Simulation summary

Compound & Space group & System & expt. & Functional & Remark & Result \\
\hline
B1 BaSe & - & -0.75% biaxial strain in the (001) plane & - & DFT (PBEsol) & - & polycrystalline shear modulus in the Voigt-Reuss-Hill approximation 23.64 GPa; Young's modulus E in the Hill approximation 59.86 GPa; elastic strain energy 1.556 meV/atom; ⟨σ$_∥$⟩ (tension positive) -0.828 GPa; Poisson's ratio (Hill) 0.266 \\
Al & Fm-3m & at 10 GPa & Al (Fm-3m) at ambient pressure: bulk modulus = 72 GPa (298 K) & DFT (PBEsol) & - & K$_0$ 125 GPa \\
L10 TiGa & - & - & - & DFT-LDA & - & N(E) within ~0.2 eV of E$_F$ 0.691 states/eV per atom; average electron speed at the Fermi level 4.284 10⁵ m/s \\
MgO & Fm-3m & - & C44 = 148 GPa (single crystal, 293 K, ultrasonic), Poisson's ratio = 0.184 (rock salt, 293 K, Hill average of single-crystal constants, resonance), longitudinal speed of sound = 9.68 km/s (periclase, 298 K, isotropic average from elastic moduli), transverse speed of sound = 6.014 km/s (rock salt, 300 K, Hill average of single-crystal constants, ultrasonic pulse), Debye temperature = 946 K (limit as T approaches 0 K) & DFT (PBEsol) & - & single-crystal elastic constant C44 144.2 GPa; Poisson's ratio (Hill) 0.186; longitudinal sound velocity v$_l$ (polycrystalline) 9.526 km s⁻¹; v$_t$ (polycrystal) 5.914 km s⁻¹; Debye temperature from elastic constants 920.8 K \\
AlB2-type ScB$_2$ & - & - & volume = 10.08 Å³/atom (diffraction) & DFT (PBE) & - & V/N 10.0 Å³ per atom \\
KSnP & P6$_3$mc & - & - & HSE06@PBE & - & theoretical minimum vertical band gap 1.578 eV \\
MgZnSe2 & R-3m & +1% biaxial strain in the (0001) plane & - & DFT (PBE) & - & V/N 20.4 Å³ per atom \\
AlBNP & P3m1 & +2.4% biaxial strain in the (0001) plane & - & DFT (PBE) & - & elastic strain energy 16.40 meV/atom; ⟨σ$_∥$⟩ (tension positive) 9.094 GPa \\
half-Heusler ZrCoAs & - & - & - & AM05 & - & K$_0$ 169 GPa \\
zinc-blende ZnSe & - & - & band gap = 2.69 eV (direct) & GW (G0W0 from PBE) & - & theoretical bandgap energy 2.36 eV \\
γ-TiAl & - & at 4 GPa & - & DFT (PBE) & without LO-TO splitting & ω$_{max}$(Γ) 319 cm⁻¹ \\
211 MAX phase Nb$_2$AlC & - & - & resistivity = 39 μΩ cm (211 MAX phase, 300 K) & DFT (PBEsol) & - & resistivity ρ at 300 K 16.3 uOhm cm \\